Computed values

We ran HSEsol on C2N2Te3 (Pnma, no. 62) ((100) plane strained biaxially by +3.6%, remaining dimensions unchanged) and found that its computed min. direct gap is 2.362 eV.

When ordered Mg0.5Cd0.25Zn0.25O (P3m1, no. 156) ((0001) plane strained biaxially by +2.4%, remaining dimensions unchanged) is calculated with evGW@r²SCAN, the computed min. direct gap is 2.888 eV.

When gallium dibromide (GaBr2) (C2/m, no. 12) is calculated with LAK, the computed min. direct gap is 3.134 eV.

When orthorhombic barium titanate is calculated with HISS+SOC, the computed min. direct gap is 5.067 eV. As measured, BaTiO3 (tetragonal, P4mm) has a smallest direct gap of 3.13 eV (single crystal, 298 K, from k^2 extrapolation, optical absorption edge).

When zirconium germanate (ZrGeO4) (I41/amd, no. 141) (same cell size and shape as UGeO4) is calculated with HSE06, the computed min. direct gap is 5.354 eV.

When KAg3ZrSe2S2 (Cmm2) (+3% biaxial strain in the (001) plane, other dimensions held) is calculated with r2SCAN, the computed min. direct gap is 2.132 eV.

We ran HSE06+D3(BJ) on C12H8AgN5O3 (C2, no. 5) (pressure: 4 GPa) and found that its computed min. direct gap is 2.958 eV.

We ran SCAN0 on ordered ZnS0.5Te0.5 (I-42d, no. 122) and found that its computed min. direct gap is 3.449 eV.

We ran r2SCAN on Ta3V3N10 (Amm2, no. 38) (under biaxial strain of +1% in the (001) plane) and found that its computed min. direct gap is 0.797 eV.

We ran HSE06 on PbZn4S5 (I-4m2) and found that its computed min. direct gap is 2.419 eV.

We ran DD-RSH-CAM on ordered Mg0.5Zn0.5O (I-42d, no. 122) and found that its computed min. direct gap is 5.357 eV. Experimentally, Mg0.5Zn0.5O (alloy, P63mc) has a band gap of 4.5 eV (film).

When PbCdSTe (R3m, no. 160) (pressure: 1 GPa) is calculated with r²SCAN+rVV10, the computed min. direct gap is 0.889 eV.

When a two-dimensional (2D) nanosheet of bismuth oxyiodide (BiOI) is calculated with HSE06@PBE, the computed min. direct gap is 2.740 eV.

When Bi2Si3O9 (P63/m, no. 176) (pressure: 2 GPa) is calculated with GW (G0W0@HSE06), the computed min. direct gap is 5.991 eV.

When ordered Ge0.5Sn0.5Se0.75Te0.25 (P4mm, no. 99) is calculated with B1WC, the computed min. direct gap is 0.774 eV.

When C18H4Cl4As4S4 (P-1, no. 2) (pressure: 2 GPa) is calculated with PBEsol+D3(BJ), the computed min. direct gap is 0.927 eV.

We ran HSE12s on Y6WO12 (R-3, no. 148) and found that its computed min. direct gap is 4.876 eV.

We ran HSE06+D3(BJ) on Pt5PdS12 (C2/m) and found that its computed min. direct gap is 1.391 eV.

We ran LDA on RbB3S5 (P1, no. 1) (same cell size and shape as KB3S5) and found that its computed min. direct gap is 2.451 eV.

We ran HSE06 on lithium hexafluorohafnate (Li2HfF6) (P-31m, no. 162) (pressure: 9 GPa) and found that its computed min. direct gap is 10.16 eV.

When Ca3Sc2O6 (I4/mmm, no. 139) (same cell size and shape as Sr3Sc2O6) is calculated with mBJ, the computed min. direct gap is 4.505 eV.

When strontium astatide (SrAt2) (P-3m1, no. 164) (same cell size and shape as CaAt2) is calculated with LDA, the computed min. direct gap is 2.800 eV.

When lead metagermanate (PbGeO3) (Pmmn, no. 59) is calculated with LDA, the computed min. direct gap is 2.521 eV.

We ran PBEsol on orthorhombic beryllium silicon nitride (Pna21, no. 33) and found that its computed min. direct gap is 5.109 eV.

We ran HSEsol on InAl5P2As4 (Cm, no. 8) (same cell size and shape as InAl5P2Sb4) and found that its computed min. direct gap is 1.219 eV.

When AlSiO3 (P-31m, no. 162) (under biaxial strain of +1% in the (0001) plane) is calculated with r2SCAN, the computed min. direct gap is 6.192 eV.

When CaSc2O4 (Pnma) (+3.6% shear strain between [100] and [010]) is calculated with MN12-SX, the computed min. direct gap is 5.474 eV.

We ran HSE06 on ferroelectric perovskite cadmium titanate (Pna21, no. 33) and found that its computed min. direct gap is 3.999 eV. Experiment gives CdTiO3 (Pnma) a band gap of 2.8 eV (powder, diffuse reflectance).

We ran PBEsol+D3(BJ) on HgGaCl4 (P-1, no. 2) and found that its computed min. direct gap is 2.719 eV.

We ran r²SCAN0 on ordered Cu2HfTe2.5S0.5 (Cm, no. 8) and found that its computed min. direct gap is 1.806 eV.

When LiBa2AgAs2 (P-6m2, no. 187) is calculated with PBEsol0, the computed min. direct gap is 1.807 eV.

We ran SG4 on C8H4N2S2 (P21/c, no. 14) and found that its computed min. direct gap is 2.880 eV.